First-principles data

LAK run on tetragonal InCu₂AuSn₂ [I4mm, no. 107] (remark: doubtful: it includes the strain energy of another functional's geometry) finished: enthalpy of formation = 0.13 eV/atom
PET-MAD-S 1.6 (machine-learned potential) run on hexagonal Nb₃Se₄ [P6₃/m, no. 176], with the lattice vectors of Nb₃Te₄ finished: elastic stiffness coefficient c11 = 5.89 GPa, elastic stiffness coefficient c12 = -12.90 GPa, elastic stiffness coefficient c13 = -4.44 GPa, elastic stiffness coefficient c33 = 96.57 GPa, elastic stiffness coefficient c44 = 34.81 GPa
GFN1-xTB (tight binding) run on CuPt-ordered In₀.₅Ga₀.₅P finished: lowest q = 0 optical phonon frequency ν_opt (minus sign if imaginary) = 53.82 cm^-1
DFT-PBE run on orthorhombic Fe₂CoNi [Cmcm, no. 63] finished: magnetization M = 1.91 μB/atom
MACE-MPA-0 (machine-learned potential) run on WRu3O8 [R-3] finished: average volume per atom = 10.3 Å3/atom
DFT-r2SCAN run on wurtzite aluminium nitride [P6₃mc, no. 186], +2% [112̄0] uniaxial strain finished: average volume per atom = 10.5 Å3/atom; vs observed: unstrained AlN (P63mc): volume 10.43 Å³/atom (diffraction)
PET-MAD-S 1.6 (machine-learned potential) run on TiSi2C3 [P3m1] finished: bulk modulus B = 190 GPa
LAK run on tetragonal indium(II) selenide (InSe) [I4/mcm, no. 140], uniaxial [001] strain of -3%, laterally clamped finished: calculated band gap = 0.33 eV; vs observed: unstrained InSe (phase not stated): band gap 1.23 eV (single crystal, 298 K, indirect)
PET-OMat-S (machine-learned potential) run on cubic lanthanum disilicide (LaSi₂) [P4₃32, no. 212] (remark: doubtful: the cell is unstable against strain in DFT) finished: elastic stiffness coefficient c11 = 31.16 GPa, elastic stiffness coefficient c12 = 97.64 GPa, elastic stiffness coefficient c44 = 27.30 GPa
Stillinger-Weber (force field) run on wurtzite GaN [P63mc], +2% biaxial strain in the (0001) plane finished: average volume per atom = 11.8 Å3/atom; vs observed: unstrained GaN (P63mc): volume 11.52 Å³/atom (diffraction)
DFT-PBE run on rhombohedral lithium hexafluoroarsenate(V) (LiAsF₆) [R3̄, no. 148], (101̄0)-plane biaxial strain: +2% finished: cell parameter along the c axis = 13.54 Å, density = 3.072 g/cm³, mean nearest-neighbour distance = 1.810 Å, shortest center-to-vertex distance in the F coordination polyhedron = 1.773 Å, largest F–ligand distance in the first coordination shell = 1.775 Å, strain perpendicular to the (101̄0) plane = -0.723 %; vs observed: unstrained LiAsF6 (R-3): a = 5.016, c = 13.028 Å (powder XRD)
MACE-MPA-0 (machine-learned potential) run on rhombohedral RbSn₂Sb₃O₁₂ [R3̄, no. 148] finished: elastic stiffness coefficient c44 = 28.24 GPa, ν_H = 0.205, polycrystalline longitudinal sound velocity = 3.538 km/s, polycrystalline transverse sound velocity = 2.156 km/s, Debye temperature from elastic wave velocities = 273.5 K
DFT-r2SCAN run on monoclinic ordered CdSe₀.₈Te₀.₂ [C2/m, no. 12], 0.5 GPa finished: electronic DOS in a window of about ±0.2 eV centered on the Fermi energy = 0.115 states/eV per atom
DFT-HSE06 run on tetragonal ordered Cu₃Ta₀.₅Nb₀.₅Se₄ [P4̄2m, no. 111] finished: calculated smallest valence-to-conduction band gap at the same k-point = 2.563 eV
PET-OMat-S (machine-learned potential) run on orthorhombic KInHf₂Se₆ [Amm2, no. 38] finished: enthalpy of formation = -0.88 eV/atom
MACE-MPA-0 (machine-learned potential) run on trigonal MgZn₂O₃ [P3m1, no. 156] finished: enthalpy of formation = -1.96 eV/atom
DFT-PBE run on tetragonal TiMnCuAs [I4₁/amd, no. 141] finished: magnetization M = 0.00 μB/atom
DFT-PBE run on tetragonal RhAl₃ [P4/mmm, no. 123] finished: average volume per atom = 15.3 Å3/atom
PET-OMAD-S (machine-learned potential) run on monoclinic NbWAsP₃ [Cm, no. 8], 4 GPa finished: average volume per atom = 15.2 Å3/atom
DFT-PBE run on orthorhombic barium monogermanide (BaGe) [Cmcm, no. 63], uniaxial [001] strain of +2%, laterally clamped (remark: doubtful: it includes the strain energy of another functional's geometry) finished: elastic strain energy = -5.641 meV per atom
PET-OMat-S (machine-learned potential) run on tetragonal YBi₂Pb [P4/mmm, no. 123] finished: lowest q = 0 optical phonon frequency ν_opt (minus sign if imaginary) = 46.03 cm^-1
PBE+D4 run on Ga3AlN4 [R-3m], +0.75% biaxial strain in the (0001) plane (remark: doubtful) finished: directionally averaged hole effective mass (harmonic mean) = 0.709 m0
DFT-r2SCAN run on orthorhombic ordered Ba₀.₅Sr₀.₅Fe₂Se₃ [Amm2, no. 38], non-spin-polarized finished: calculated band gap = 0.00 eV
DFT-PBE run on AlB2-type yttrium diboride [P6/mmm, no. 191] finished: average volume per atom = 12.1 Å3/atom; vs observed: volume 11.98 Å³/atom (diffraction)
DFT-PBEsol run on HgZnSe2 [P3m1], -0.5% biaxial strain in the (0001) plane finished: average volume per atom = 25.4 Å3/atom
PBEsol+U run on LaAgTi2O6 [P4/mmm], +1.2% biaxial strain in the (001) plane finished: elastic strain energy = 3.573 meV per atom, mean in-plane stress σ_∥ (positive = tensile) = 3.975 GPa
DFT-PBEsol run on cristobalite-type boron orthophosphate, (001)-plane biaxial strain: -0.8% finished: elastic strain energy = 0.610 meV per atom, mean in-plane stress σ_∥ (positive = tensile) = -0.665 GPa
DFT-PBEsol run on orthorhombic ordered Ga₀.₂Al₀.₈Sb [Imm2, no. 44], +1% [010] uniaxial strain finished: average volume per atom = 29.3 Å3/atom
DFT-PBE run on rhombohedral BaMgS₂ [R3̄m, no. 166], with the lattice vectors of SrMgS₂ (remark: without LO-TO splitting) finished: maximum zone-center phonon frequency (no LO-TO splitting) = 291 cm^-1
DFT-PBE run on cubic strontium difluoride [Fm3̄m, no. 225] finished: lattice parameter a = 5.857 Å, density = 4.153 g/cm³, mean nearest-neighbour distance = 2.536 Å, shortest center-to-vertex distance in the F coordination polyhedron = 2.536 Å, largest F–ligand distance in the first coordination shell = 2.536 Å; vs observed: a = 5.8 Å (fluorite type), density 4.277 g/cm³ (cubic, single crystal, 300 K)
DFT-r2SCAN run on tetragonal LiBiSe₂ [P4mm, no. 99] (remark: without LO-TO splitting) finished: maximum zone-center phonon frequency (no LO-TO splitting) = 202 cm^-1
DFT-HSE06 run on orthorhombic titanium orthosilicate (TiSiO₄) [Cmmm, no. 65], +1.5% [001] uniaxial strain finished: calculated band gap = 2.70 eV